Calculated properties

Within HSEsol+SOC, KLi2AcAs2 [C2/m] is found to have a calculated band-gap energy of 1.41 eV. Mg2Ge2AsP3 [C2] was studied in r²SCAN, where its reciprocal of the direction-averaged inverse hole effective mass equals 0.284 m₀, its shear modulus (VRH average) equals 33.80 GPa, its aggregate Young's modulus Y (VRH) equals 87.14 GPa, its highest Γ-point phonon frequency of the simulation cell equals 383.9 cm-1, its alloy formation enthalpy from the I-42d parent compounds MgGeP2 and MgGeAs2 equals 2.484 meV atom⁻¹ and its polycrystalline Poisson's ratio ν (Hill average) equals 0.289. Si2TiV [Pmc21] was studied in GGA-PBEsol, where its resistivity ρ at 300 K equals 63.8 μΩ cm. Within r²SCAN, CaIrSn [P4/nmm] is found to have an average volume per atom of 23.1 Å3/atom. Ag2SrZn3 [P6/mmm] (lattice fixed to that of SrAu3Ag2) was studied in OFR2, where its density of states within about 0.2 eV of the Fermi energy equals 0.470 states/eV per atom. Ru2GaP [P4/mmm] was studied in HSE06, where its density of states within about 0.2 eV of the Fermi energy equals 0.140 states/eV per atom. Within rVV10, α-Bi2Te3 (-1.5% [11-20] uniaxial strain) is found to have an average volume per atom of 36.0 Å3/atom. Experiment gives unstrained Bi2Te3 (R-3m) a volume of 33.87 Å³/atom (diffraction). H2S3SeY2 [Pm] (-1.5% [010] uniaxial strain) was studied in PET-OMat-S+D3(BJ) (machine-learned potential), where its energy difference ΔE with respect to the unstrained lattice equals 1.073 meV atom⁻¹ and its uniaxial stress (tension positive) equals -1.094 GPa. Within r²SCAN, In4NSb3 [R3m] is found to have an average volume per atom of 30.0 Å3/atom. Within HSE06+D3(BJ), BrCoI3Zn [P1] (remark: doubtful) is found to have an electron effective mass of 3.26 m₀. Ir5Tl [Cmmm] was studied in PET-OMat-S (machine-learned potential), where its incompressibility equals 247 GPa. Within PET-OMat-S (machine-learned potential), B3V2 [Cmcm] (+1% [100] uniaxial strain) is found to have an average volume per atom of 8.4 Å3/atom. As measured, unstrained B3V2 (Cmcm) has a volume of 8.41 Å³/atom (diffraction). ullmannite-type BiIrTe was studied in GGA-PBEsol (remark: without LO-TO splitting), where its highest Γ-point phonon frequency equals 187 cm-1. AuPtZn [I4mm] was studied in HSE06, where its average volume per atom equals 15.4 Å3/atom. PdRh2Zn3 [P4/mmm] was studied in PET-OMat-S (machine-learned potential), where its softest optical mode frequency at q = 0 (negative if unstable) equals 98.48 cm-1. rhombohedral BN (+2% [11-20] uniaxial strain) was studied in GFN1-xTB (tight binding), where its energy difference ΔE with respect to the unstrained lattice equals 8.580 meV atom⁻¹ and its uniaxial stress (tension positive) equals 14.70 GPa. ordered Mg0.75Cd0.25Te [P-43m] (-1.5% axial strain along [111] at fixed cross-section) was studied in PET-MAD-S 1.6 (machine-learned potential), where its energy difference ΔE with respect to the unstrained lattice equals 1.412 meV atom⁻¹ and its uniaxial stress (tension positive) equals -0.912 GPa. In2Pd [I4/mcm] was studied in vdW-DF3-opt2, where its average volume per atom equals 20.6 Å3/atom. Within HISS, LuP3YZr [Cmcm] is found to have a calculated band-gap energy of 0.00 eV. Within PET-OMat-S (machine-learned potential), NbNiSi [P63mc] is found to have a softest optical mode frequency at q = 0 (negative if unstable) of 163.4 cm-1. Ba2ZnWO6 [Fm-3m] (+3.6% biaxial strain in the (110) plane) was studied in HSE06, where its calculated smallest valence-to-conduction band gap at the same k-point equals 4.468 eV, its energy difference ΔE with respect to the unstrained lattice equals 26.01 meV atom⁻¹ and its average in-plane normal stress (+ tensile, − compressive) equals 8.155 GPa. Within PET-MAD-S 1.6 (machine-learned potential), ordered Mo0.25W0.75O3 [Pm] ((001) plane strained biaxially by -0.8%) is found to have a softest optical mode frequency at q = 0 (negative if unstable) of -82.95 cm-1. Within OFR2, AgAlO2 [P63/mmc] (+2% biaxial strain in the (0001) plane, other dimensions held) is found to have an energy difference ΔE with respect to the unstrained lattice of 9.764 meV atom⁻¹ and an average in-plane normal stress (+ tensile, − compressive) of 7.048 GPa. AgCo2Si2 [P4/mbm] was studied in r²SCAN, where its density of states within about 0.2 eV of the Fermi energy equals 0.300 states/eV per atom.